First-principles data

[PBEsol] Fe6Pt5Ni [Immm]: bulk modulus = 230 GPa
[PET-OMat-S (machine-learned potential)] Ba2ZnHg3Al2Ge2 [C2]: bulk modulus = 42 GPa
[PET-OMAD-S (machine-learned potential)] TaNbC2 [R3m]: bulk modulus = 293 GPa
[PET-OMat-S (machine-learned potential)] IrPt4Pd3 [I4/mmm]: bulk modulus = 219 GPa
[r²SCAN+D3(BJ)] Zr2VSe6 [C2/m]: bulk modulus = 32 GPa
[Stillinger-Weber (force field)] Cd3Hg2S2Te3 [Cm]: bulk modulus = 50 GPa
[PET-OMAD-S (machine-learned potential)] Li2CuSbS4 [Pc]: bulk modulus = 39 GPa
[SevenNet-0 (machine-learned potential)] MgZrTiO5 [Cmc21]: bulk modulus = 139 GPa
[MEAM (force field)] MnNi5 [P-62m]: bulk modulus = 184 GPa
[PET-OMAD-S (machine-learned potential)] Sr2HfTe4 [Pbam]: bulk modulus = 36 GPa
[PET-OMAD-S (machine-learned potential)] CaZnGa3 [I-4m2]: bulk modulus = 58 GPa
[PBEsol] Cs4RbCuSb2 [R-3m]: bulk modulus = 14 GPa
[PET-OMAD-S (machine-learned potential)] AgGaS2 [P3m1]: bulk modulus = 81 GPa [measured: AgGaS2 (I-42d): bulk modulus 72.2 GPa (average of published measurements)]
[PET-OMat-S (machine-learned potential)] stannite Cu2HgGeTe4 [I-42m]: bulk modulus = 46 GPa
[SevenNet-0 (machine-learned potential)] NaReF6 [Fm-3m]: bulk modulus = 26 GPa
[PBEsol] KNa2Au3AsP [R3m]: bulk modulus = 36 GPa
[MACE-MPA-0 (machine-learned potential)] GdCuIn [P-62m]: bulk modulus = 70 GPa
[MACE-MPA-0 (machine-learned potential)] Y2NiN2 [I4/mmm]: bulk modulus = 147 GPa
[SevenNet-l3i5 (machine-learned potential)] Hf6CN [P312]: bulk modulus = 115 GPa
[MACE-MPA-0 (machine-learned potential)] Zn3HgSSe3 [Pm]: bulk modulus = 54 GPa
[PBEsol] Y2NiAl4Si2 [I4/mmm]: bulk modulus = 101 GPa
[GFN1-xTB (tight binding)] Si3Ge2Sn [I-4m2]: bulk modulus = 78 GPa
[MACE-MPA-0 (machine-learned potential)] Rb3TcO4 [I-42m]: bulk modulus = 27 GPa
[PBEsol] Hf10Zn4AlGa [Cmmm] (remark: doubtful: it relaxed to a cell whose proportions differ from the given one's by over 8%): bulk modulus = 117 GPa
[MACE-MPA-0 (machine-learned potential)] Ti6Co5Ni3Zn2 [Pm]: bulk modulus = 163 GPa
[HSE06] BaSr2CaO4 [P4/mmm]: bulk modulus = 89 GPa
[PBEsol] Na2TaVSe4 [P-6m2]: bulk modulus = 68 GPa
[MACE-MPA-0 (machine-learned potential)] Li3CuCl4 [R3m]: bulk modulus = 26 GPa
[EAM (force field)] Mo2Pd10CuAg3 [Amm2]: bulk modulus = 146 GPa
[SevenNet-l3i5 (machine-learned potential)] V3Cr4 [R3m]: bulk modulus = 239 GPa
[MACE-MPA-0 (machine-learned potential)] ZrNbSn [I4/mmm]: bulk modulus = 137 GPa
[PBEsol] Na5HCl4 [I4/mmm]: bulk modulus = 25 GPa